Simulation summary

Within SG4, ScTaAu8 (space group P4/m) (remark: doubtful) is found to have an energy of mixing ΔE_mix (reference states: TaAu4 and ScAu4, both in space group I4/m) of -26.43 meV per atom. Within r2SCAN meta-GGA, Nb2PtPd (space group I4/mmm) is found to have an intrinsic resistivity at 300 K of 12.3 uOhm cm. Within r2SCAN meta-GGA, AgInSe2 (space group R-3m) (-1.5% [1-100] uniaxial strain) is found to have a softest optical mode frequency at q = 0 (negative if unstable) of 29.42 cm^-1. arsenopyrite-type RuSbTe was studied in WC, where its theoretical direct band gap equals 0.961 eV. In the lab, it shows a band gap of 0.5 eV (thermal gap, from data above 500 K, resistivity vs temperature). ZrPd6Sb (space group P4/mmm) was studied in DFT (PBEsol), where its cell volume per atom equals 15.8 Å³/atom. Nb5AlC2 (space group P-6m2) was studied in WC (remark: doubtful: it includes the strain energy of another functional's geometry), where its ΔHf equals -0.43 eV per atom. BaAgBiS3 (space group P21/m) was studied in r2SCAN meta-GGA (remark: doubtful), where its reciprocal of the direction-averaged inverse hole effective mass equals 1.540 mₑ. Within MACE-MPA-0 (machine-learned potential), InSb-IV (space group Cmcm) (+1.2% [001] uniaxial strain) (remark: doubtful: it relaxed to a cell whose proportions differ from the given one's by over 8%) is found to have a cell volume per atom of 29.6 Å³/atom. In experiments on unstrained InSb (F-43m), the volume is 34.12 Å³/atom (diffraction).